{"compound": "rhombohedral RbEuAs₂O₇", "space_group": "R3, rhombohedral", "method": "the Hubbard-I limit (on PBEsol, with multiplets scaled to measurement)", "lanthanide valence in the Hubbard-I approximation": 3, "Δ_CT (occupied bands → 4f states) [eV]": 3.56}
{"compound": "monoclinic Eu(OH)₂Cl", "space_group": "P2₁/m, monoclinic", "method": "the Hubbard-I limit (on PBEsol, with multiplets scaled to measurement)", "lanthanide valence in the Hubbard-I approximation": 3, "Δ_CT (occupied bands → 4f states) [eV]": 3.2}
{"compound": "LiEu2SbO6", "space_group": "R3", "method": "the Hubbard-I limit (on PBEsol, with multiplets scaled to measurement)", "lanthanide valence in the Hubbard-I approximation": 3, "Δ_CT (occupied bands → 4f states) [eV]": 3.1}
{"compound": "rhombohedral Ca₂EuSbO₆", "space_group": "R3, rhombohedral", "method": "the Hubbard-I limit (on PBEsol, with multiplets scaled to measurement)", "lanthanide valence in the Hubbard-I approximation": 3, "Δ_CT (occupied bands → 4f states) [eV]": 3.27}
{"compound": "monoclinic Sr₂YbTaO₆", "space_group": "P2₁/c, monoclinic", "method": "the Hubbard-I limit (on PBEsol, with multiplets scaled to measurement)", "lanthanide valence in the Hubbard-I approximation": 3, "Δ_CT (occupied bands → 4f states) [eV]": 4.2}
{"compound": "Eu(OH)3", "space_group": "P21/m", "method": "the Hubbard-I limit (on PBEsol, with multiplets scaled to measurement)", "lanthanide valence in the Hubbard-I approximation": 3, "Δ_CT (occupied bands → 4f states) [eV]": 3.63}